Computed values

Q: What does PBEsol+DMFT give for a Bi substitutional on Mo (site 2 of 2) in VMo2TaS8 (Pmm2, No. 25) (1 out of 4)?
A: The maximum long-time d-shell magnetic moment in the paramagnetic phase is 0.301 Bohr magnetons and the largest equal-time local magnetic moment of any d shell is 1.804 Bohr magnetons.

Task: estimate the PBEsol result for a N substitutional on O (site 4 of 4) in MgZn3O4 (Pm, No. 6) (doped with 25% nitrogen).
Answer: calculated widest band gap in the vicinity of the Fermi level 0.995 eV and calculated electronic gap between occupied and empty levels 0.000 eV
Experimentally, MgZn3O4 (alloy, P63mc) has a band gap of 3.83 eV (film, optical absorption).

Task: estimate the TASK result for Na2Nb2Se3S (P3m1, No. 156).
Answer: calculated widest band gap in the vicinity of the Fermi level 0.961 eV and calculated electronic gap between occupied and empty levels 0.961 eV

Q: What does r²SCAN give for a Sb substitutional on P (8-fold site) in La2ScRh4P3 (P-4m2, No. 115) (1 out of 12)?
A: The D(E) averaged from about 0.4 eV below to about 0.4 eV above EF is 0.574 states/eV per atom.

Task: estimate the SevenNet-l3i5 (machine-learned potential) result for a Ta substitutional on Zr in ZrCu2Sn (P63/mmc, No. 194) (1 out of 8).
Answer: energy of substitution 1.81 eV

Q: What does HSE06 give for the (11-20) surface of BaIrPdO6 (P312) (5.2 Å film) (remark: doubtful)?
A: The IP is 6.67 eV.

Q: What does HISS+SOC give for RbBS2(10-11) surface (R-3c, No. 167) (film 11.2 angstroms in thickness)?
A: The IP is 6.05 eV.

Task: estimate the HISS result for Ba3Ga2Al3 (P63/mmc, No. 194).
Answer: D(E) averaged from about 0.4 eV below to about 0.4 eV above EF 0.321 states/eV per atom